Computed values

formula, space group, case, theory, remark, V/N [Å^3/atom], expt.
HfZrS4, No. 119, -, DFT-PBEsol, -, 23, -
InAlN2, No. 156, -, vdW-DF-C09, -, 13, -
1T-SnSSe, -, -, PET-OMAD-S+D3(BJ) (machine-learned potential), -, 22, -
rock salt strontium sulfide, No. 225, -, DFT-PBE, -, 28, volume 27.14 Å³/atom (diffraction)
D019 Ti3Sn, -, at 12 GPa, DFT (LDA), -, 16, -
HfZr2Ti2N5, No. 160, +0.75% biaxial strain in the (0001) plane, MACE-MPA-0 (machine-learned potential), -, 11, -
Mo3WS8, No. 44, -, optB88-vdW, -, 19, -
NaAgSe, No. 129, -, DFT-PBEsol, -, 23, -
Sn2Ge5Pb, No. 160, -, DFT-PBEsol, -, 28, -
NbRu, No. 123, +0.5% uniaxial strain along [110], DFT-PBE, -, 16, unstrained NbRu (P4/mmm): volume 15.88 Å³/atom (diffraction)
MgAgAs-type LuPtSb, -, -, optB88-vdW, -, 24, -
Ag2NiGeO4, Pmm2, -1% biaxial strain in the (001) plane, PET-OMat-S (machine-learned potential), doubtful: it relaxed to a cell whose proportions differ from the given one's by over 8%, 12, -
SnPbSSe, No. 6, -, rev-vdW-DF2, -, 27, -
copper indium telluride, No. 160, +1.6% biaxial strain in the (0001) plane, DFT-PBEsol, -, 30, unstrained CuInTe2 (I-42d): volume 29.33 Å³/atom (diffraction)
cesium antimonide, No. 194, -, DFT-PBE, -, 56, -
PdCu2AuSn2, No. 107, -, DFT-PBEsol, -, 17, -